Computed values

Ba2Zr2Se3Te3 (space group P-6m2) by BLYP -> volume 35.4 A^3/atom
intermetallic Gd2Co3Zn9 (space group Cmcm) by PBE+U -> volume 16.0 A^3/atom
ScGaO3 (scandium gallium oxide) (space group R3c), biaxially strained by +2% in the (0001) plane by PBEsol -> volume 10.9 A^3/atom
GaAlO3 (gallium aluminum oxide) (space group Cm), under 3 GPa pressure by MACE-MPA-0 (machine-learned potential) -> volume 10.1 A^3/atom
Hf3Ge3N8 (space group R-3m) by r²SCAN -> volume 11.7 A^3/atom
α-Ti (space group P63/mmc), +2.25% uniaxial strain along [0001] by GFN1-xTB (tight binding) -> volume 18.5 A^3/atom [measured: unstrained Ti (P63/mmc): volume 17.64 Å³/atom (diffraction)]
GaB2N3 (space group P3m1) by PBEsol -> volume 7.6 A^3/atom
W2MoS9 (tungsten molybdenum sulfide) (space group Cmmm), under 4.5 GPa pressure by GFN1-xTB (tight binding) -> volume 26.1 A^3/atom
Ag2FeC2O6 (space group R-3) by PBE+U -> volume 11.8 A^3/atom
NbSeTe (space group P-6m2) by PBE+D3(BJ) -> volume 23.2 A^3/atom
CdHgSSe (space group P3m1) by LDA -> volume 25.9 A^3/atom
Janus SnSSe (space group P3m1) by r²SCAN+rVV10 -> volume 24.6 A^3/atom